formula	symmetry	case	method	result	expt.
trigonal CaZnS2	P3m1	-	r2SCAN	volume 22.0 Å3/atom	-
orthorhombic Zr3MoN6	Pna21	-	r2SCAN	magnetic moment per atom 0.00 μ_B/atom	-
Sr3PtTe4	P21/m	-	r2SCAN	volume 35.6 Å3/atom	-
monoclinic Gd2NiMnO6	P21/c	-	r2SCAN+U	mass density 7.84 g cm⁻³; energy above the convex hull of competing phases -48 meV per atom	-
cubic FeO	Pm-3m	-	r2SCAN+U	calculated energy band gap 0.00 eV	-
polylithionite-1M (KLi2AlSi4O10F2)	C2	-	HSE06	calculated energy band gap 7.47 eV	-
Ba4Zn3Fe2Si3O16	P21	-	r2SCAN	calculated energy band gap 2.50 eV	-
In2GeSe5	Pnma	-	r2SCAN+rVV10	calculated E_g (direct) 0.84 eV	-
Sn2NbSiS6	P1	-	r2SCAN+rVV10	maximum local magnetic moment 0.40 μ_B; μ_0M 0.00 T; absolute spin polarisation at the Fermi level 0.00 %; energy by which FM order is favored over the best competing order -9 meV per magnetic atom	-
orthorhombic CdCoFe2V2O10	Pmn21	-	r2SCAN	mass density 4.32 g cm⁻³; energy above the convex hull of competing phases 73 meV per atom; atomisation energy per atom 5.22 eV atom⁻¹	-
orthorhombic TcRu3	Pmmn	-	r2SCAN	mass density 12.21 g cm⁻³; energy above the convex hull of competing phases 5 meV per atom; atomisation energy per atom 6.35 eV atom⁻¹; electronic DOS g(E_F) 0.68 per eV per atom	-
monoclinic Ir2O3F	P21	-	r2SCAN	magnetic moment per atom 0.10 μ_B/atom	-
(112)-oriented orthorhombic HfZn3 surface	Cmcm	-	r2SCAN	work function Φ 4.34 eV	-
(20-21)-oriented hexagonal TaCoAs2 surface	P63/mmc	no spin	r2SCAN	E_surf 1.54 J/m2	-
Ni7O8	Cmmm	-	r2SCAN+U	bulk modulus K 184 GPa	-
monoclinic Pd3Te2	P21/m	-	r2SCAN	E_form -0.31 eV atom⁻¹	-
triclinic FeSc3O6	P-1	-	r2SCAN+U	volume 11.5 Å3/atom	-
hexagonal TaNb2Se5	P63/mmc	-	r2SCAN+rVV10	E_form -0.91 eV atom⁻¹	-
orthorhombic Ba2Sc2Se5	Ima2	-	r2SCAN	calculated E_g (direct) 1.53 eV	-
tetragonal Ni2SiTe4	I4/mmm	-	r2SCAN+rVV10	magnetic moment per atom 0.00 μ_B/atom	-
hexagonal Cr2CAs	P63/mmc	-	r2SCAN	E_form -0.13 eV atom⁻¹	-
CoGa2Se3	P3m1	-	r2SCAN+rVV10	mass density 5.21 g cm⁻³; energy above the convex hull of competing phases 159 meV per atom; atomisation energy per atom 3.61 eV atom⁻¹	-
monoclinic WMoO5	P21	-	r2SCAN+rVV10	volume 11.5 Å3/atom	-
ThSi	Cmcm	-	r2SCAN	volume 24.4 Å3/atom	ThSi (Pnma): volume 24.08 Å³/atom (diffraction)